DFT results

## ScBe₅ (#191)
PET-OMAD-S (machine-learned potential) results
E_form: -0.20 eV atom⁻¹

## Sn₂SiGe₃ (#8)
MS2 results
remark: doubtful: it includes the strain energy of another functional's geometry
E_form: 0.10 eV atom⁻¹

## LaAgTa2O7 (I-4m2)
PBEsol results
E_form: -2.70 eV atom⁻¹

## Al3P2As (Imm2)
AM05 results
E_form: -0.49 eV atom⁻¹

## VPt3 (Pm-3m)
PBEsol results
E_form: -0.45 eV atom⁻¹
measured: VPt3 (I4/mmm): formation enthalpy -0.284 eV/atom (direct synthesis calorimetry at 1473 K)

## NbWS₂Se₂ (#156)
PBE+D3(BJ) results
E_form: -0.86 eV atom⁻¹

## CdO, two-dimensional (2D) nanosheet
PBE results
E_form: -0.73 eV atom⁻¹

## Al₆PAs₅ (#6)
PET-OMat-S (machine-learned potential) results
E_form: -0.50 eV atom⁻¹

## sellaite (MgF₂)
r2SCAN+rVV10 results
remark: doubtful: it includes the strain energy of another functional's geometry
E_form: -3.91 eV atom⁻¹
measured: formation enthalpy -1120 kJ/mol, or -3.87 eV/atom (298 K)

## CoPtFe₂ (#139)
PBEsol results
E_form: -0.07 eV atom⁻¹

## TiAl3O6 (R3)
vdW-DF-cx results
E_form: -3.08 eV atom⁻¹

## SnPF (#187)
PBEsol results
E_form: -0.60 eV atom⁻¹

## Ni₂SeS (#187)
PBE results
E_form: -0.24 eV atom⁻¹

## CrTb₄LiO₈ (#65)
PBE+U results
E_form: -3.36 eV atom⁻¹

## Al₅CuNi₂Ru₂ (#10)
PBE results
remark: doubtful: it includes the strain energy of another functional's geometry
E_form: -0.61 eV atom⁻¹

## In₄Co₂Lu₅ (#55)
PBE results
E_form: -0.43 eV atom⁻¹